Computed values

## monoclinic CoSb2 [No. 14]
GGA-PBEsol results
lattice parameter along the a axis: 6.438 Å
b lattice parameter: 6.322 Å
c: 6.478 Å
mass per unit volume: 8.564 g/cm^3
average nearest-neighbor distance: 2.501 Å
β (conventional cell): 117.2 degrees
measured: a = 6.508, b = 6.388, c = 6.543 Å (powder, on the paper's own axes), density 8.34 g/cm³ (300 K)

## defect chalcopyrite HgAl2Se4 [I-4], at 2 GPa
GGA-PBEsol results
lattice parameter along the a axis: 5.635 Å
c: 10.65 Å
mass per unit volume: 5.603 g/cm^3
average nearest-neighbor distance: 2.426 Å
average distance from the Se site to its 3 nearest neighbors: 2.474 Å
measured: HgAl2Se4 (defect chalcopyrite, I-4) at ambient pressure: a = 5.69, c = 10.7 Å (298 K); HgAl2Se4 (spinel, Fd-3m): density 6.06 g/cm³ (metastable high-pressure phase, X-ray density)

## HfTaMoSi6 [No. 3]
GGA-PBEsol results
lattice parameter along the a axis: 4.751 Å
b lattice parameter: 6.567 Å
c: 4.774 Å
mass per unit volume: 7.993 g/cm^3
average nearest-neighbor distance: 2.554 Å
β (conventional cell): 119.5 degrees

## MgZnSiO4 [No. 74]
GGA-PBEsol results
lattice parameter along the a axis: 5.704 Å
b lattice parameter: 5.786 Å
c: 8.112 Å
mass per unit volume: 4.510 g/cm^3
average nearest-neighbor distance: 1.786 Å
min. O–1NN distance: 1.669 Å

## TaNbTi2Si4 [No. 47], at p = 2.5 GPa
r²SCAN results
lattice parameter along the a axis: 3.552 Å
b lattice parameter: 4.493 Å
c: 7.483 Å
mass per unit volume: 6.702 g/cm^3
average nearest-neighbor distance: 2.562 Å
average distance from the Ta site to its 12 nearest neighbors: 2.811 Å

## HfCoNiSi2 [No. 119], +1% [110] uniaxial strain
GGA-PBEsol results
lattice parameter along the a axis: 3.706 Å
c: 9.583 Å
mass per unit volume: 8.891 g/cm^3
average nearest-neighbor distance: 2.357 Å
min. Hf–1NN distance: 2.849 Å
maximum distance from Hf to its first-shell neighbors: 3.029 Å

## CoPt3Cu3 [Imm2], +0.75% biaxial strain in the (001) plane
GGA-PBEsol results
lattice parameter along the a axis: 2.684 Å
b lattice parameter: 3.711 Å
c: 18.46 Å
mass per unit volume: 15.08 g/cm^3
average nearest-neighbor distance: 2.494 Å
min. Co–1NN distance: 2.464 Å

## SnGeO2 [P4/nmm], +1.5% biaxial strain in the (001) plane
rev-vdW-DF2 results
lattice parameter along the a axis: 3.784 Å
c: 9.144 Å
mass per unit volume: 5.664 g/cm^3
average nearest-neighbor distance: 2.179 Å
min. O–1NN distance: 2.126 Å
maximum distance from O to its first-shell neighbors: 2.233 Å

## AlB2-type HfB2 [P6/mmm], +1.5% uniaxial strain along [0001]
GGA-PBEsol results
lattice parameter along the a axis: 3.117 Å
c: 3.501 Å
mass per unit volume: 11.28 g/cm^3
average nearest-neighbor distance: 2.037 Å
min. B–1NN distance: 1.800 Å
maximum distance from B to its first-shell neighbors: 1.800 Å
measured: unstrained HfB2 (P6/mmm): density 11.1 g/cm³; unstrained HfB2 (ZrB2 type, hexagonal, P6/mmm): a = 3.141, c = 3.47 Å (X-ray diffraction)

## GeSiO4 [Cc], +2% biaxial strain in the (100) plane
r²SCAN results
lattice parameter along the a axis: 9.010 Å
b lattice parameter: 4.931 Å
c: 8.949 Å
mass per unit volume: 3.006 g/cm^3
average nearest-neighbor distance: 1.633 Å
min. O–1NN distance: 1.602 Å

## ZrCo6Ge3Si3 [No. 187], (0001) biaxial strain, ε = +0.8%
r²SCAN results
lattice parameter along the a axis: 4.984 Å
c: 7.568 Å
mass per unit volume: 7.620 g/cm^3
average nearest-neighbor distance: 2.376 Å
min. Ge–1NN distance: 2.352 Å
maximum distance from Ge to its first-shell neighbors: 2.416 Å

## Ti2Mo2C3Si [No. 194]
GGA-PBE results
lattice parameter along the a axis: 3.075 Å
c: 22.82 Å
mass per unit volume: 6.252 g/cm^3
average nearest-neighbor distance: 2.200 Å
min. Ti–1NN distance: 2.089 Å
maximum distance from Ti to its first-shell neighbors: 2.089 Å

## TlSbPF [No. 160], -1.5% [1-100] uniaxial strain
rev-vdW-DF2 results
lattice parameter along the a axis: 3.823 Å
c: 22.35 Å
mass per unit volume: 6.564 g/cm^3
average nearest-neighbor distance: 2.592 Å
min. F–1NN distance: 2.568 Å
maximum distance from F to its first-shell neighbors: 2.573 Å

## WMoSe4 [No. 187], (0001) biaxial strain, ε = +1%
PBE+D3(BJ) results
lattice parameter along the a axis: 3.312 Å
c: 12.71 Å
mass per unit volume: 8.192 g/cm^3
average nearest-neighbor distance: 2.538 Å
min. Mo–1NN distance: 2.534 Å
maximum distance from Mo to its first-shell neighbors: 2.534 Å

## ζ-Fe2N-type W2C, (001) biaxial strain, ε = -2.4%
GGA-PBE results
lattice parameter along the a axis: 4.636 Å
b lattice parameter: 5.956 Å
c: 5.342 Å
mass per unit volume: 17.10 g/cm^3
average nearest-neighbor distance: 2.089 Å
min. C–1NN distance: 2.089 Å
measured: W2C (Pbcn): a = 4.719, b = 6.017, c = 5.181 Å (single crystal, single-crystal X-ray diffraction, on the paper's own axes); unstrained W2C (hexagonal close-packed, P63/mmc): density 17.34 g/cm³ (X-ray density)

## NiIr2Sn2 [No. 141]
GGA-PBE results
lattice parameter along the a axis: 3.951 Å
c: 22.49 Å